Calculated properties

PET-OMat-S (machine-learned potential) run on Th2Pd (No. 140) finished: softest optical mode frequency at q = 0 (negative if unstable) = 37.34 cm-1
hybrid DFT (HSE06) run on B4N3As (No. 187), at the lattice parameters of B4N3P finished: computed lowest direct band-gap energy E_dir = 0.680 eV
DFT (PBE) run on ordered W0.5Mo0.5N (No. 25), -1.2% [001] uniaxial strain finished: DOS near EF (about ±0.2 eV) = 0.509 states/eV per atom, average electron speed at the Fermi level = 5.583 10⁵ m/s
DFT (PBE) run on Ta (No. 225) finished: mass density = 15.96 g/cm3, average nearest-neighbor distance = 2.986 Å, unit cell dimension a = 4.222 Å, average distance from the Ta site to its 12 nearest neighbors = 2.986 Å; vs observed: Ta (cubic, Im-3m): density = 16.6 g/cm³
hybrid DFT (HSE06) run on MgMnF4 (No. 65), +1% [010] uniaxial strain finished: computed E_gap = 5.14 eV
DFT (PBEsol) run on MoO2, sheet, +1% biaxial strain in its plane finished: electron affinity χ = 5.78 eV
DFT (PBEsol) run on ordered Cd0.5Hg0.5S (No. 156), (0001) in-plane biaxial strain of +0.75% finished: softest optical mode frequency at q = 0 (negative if unstable) = 32.81 cm-1
Stillinger-Weber (force field) run on ordered Hg0.25Zn0.75Te (No. 156) (remark: without LO-TO splitting) finished: highest optical phonon frequency at Γ = 274 cm-1
DFT (PBEsol) run on ε-FeSi (No. 198), (001) in-plane biaxial strain of +0.8% finished: mean atomic volume = 10.8 Å3/atom
DFT (PBE) run on ordered Ru2Ge0.5Si0.5 (No. 187) finished: magnetic moment per atom = 0.26 μ_B/atom
DFT (r2SCAN) run on LiInTi2O6 (R3) (remark: doubtful: it includes the strain energy of another functional's geometry) finished: E_f = -2.86 eV/atom
DFT (r2SCAN) run on Cd2ZnSe3 (P3m1) finished: computed lowest direct band-gap energy E_dir = 1.107 eV; vs observed: Cd2ZnSe3 (alloy, P63mc): band gap = 1.99 eV (295 K, photoluminescence)
revPBE+D3(BJ) run on ordered AlP0.5As0.5 (No. 166) finished: E_f = -0.32 eV/atom
DFT (PBE) run on Pb2BiNbO6 (No. 38), -1% [001] uniaxial strain (remark: doubtful: the k-points may have missed a band edge, or a crossing of bands) finished: effective mass of electrons = 0.85 m_e
DFT (PBE) run on Si3P4 (No. 176) finished: unit cell dimension a = 9.784 Å, c lattice constant = 3.677 Å, mass density = 2.268 g/cm3, average nearest-neighbor distance = 2.254 Å, shortest bond length from Si to its first coordination sphere = 2.249 Å, distance from Si to its farthest first-shell neighbor = 2.262 Å
MACE-MPA-0 (machine-learned potential) run on Ta5NbN3 (No. 8) finished: Hill-averaged shear modulus GH = 104.2 GPa, aggregate Young's modulus Y (VRH) = 279.9 GPa, isotropic Poisson ratio (VRH) = 0.344, aggregate compressional wave velocity VP = 5.570 km s⁻¹, aggregate shear-wave velocity VS = 2.718 km s⁻¹, Debye characteristic temperature from elastic data = 380.8 K
HSE06@PBE run on AgInMo2O8 (No. 82) finished: computed lowest direct band-gap energy E_dir = 2.577 eV
PET-OMat-S+D3(BJ) (machine-learned potential) run on Mo2Se3Te (P-3m1), P-3m1 order with 24% unlike pairs finished: Hill-averaged shear modulus GH = 32.27 GPa, aggregate Young's modulus Y (VRH) = 80.30 GPa, highest phonon frequency at q = 0 for the cell used in the calculation = 343.0 cm-1, energy relative to the P3m1 ordering with 6% unlike pairs = -0.258 meV atom⁻¹, isotropic Poisson ratio (VRH) = 0.244
DFT (PBE) run on D03 Fe3Ga (No. 225), at the lattice parameters of Fe3Al finished: B0 = 170 GPa
PET-OMAD-S (machine-learned potential) run on Ru2NiGe2Si (No. 156) finished: mean atomic volume = 12.8 Å3/atom
PBE+D3(BJ)-ATM run on ordered Sc0.5In0.5N (No. 123), +1% [001] uniaxial strain (remark: without LO-TO splitting) finished: highest optical phonon frequency at Γ = 491 cm-1
DFT (PBEsol) run on TiCoGe (No. 189) finished: magnetic moment per atom = 0.05 μ_B/atom
DFT (PBE) run on MnCoF4 (No. 35), -1.6% [010] uniaxial strain finished: magnetic moment per atom = 0.00 μ_B/atom
rVV10 run on AlB3N4 (No. 12) finished: unit cell dimension a = 9.136 Å, unit-cell parameter b = 5.270 Å, c lattice constant = 6.718 Å, mass density = 2.571 g/cm3, average nearest-neighbor distance = 1.504 Å, conventional unit cell angle β = 112.8 deg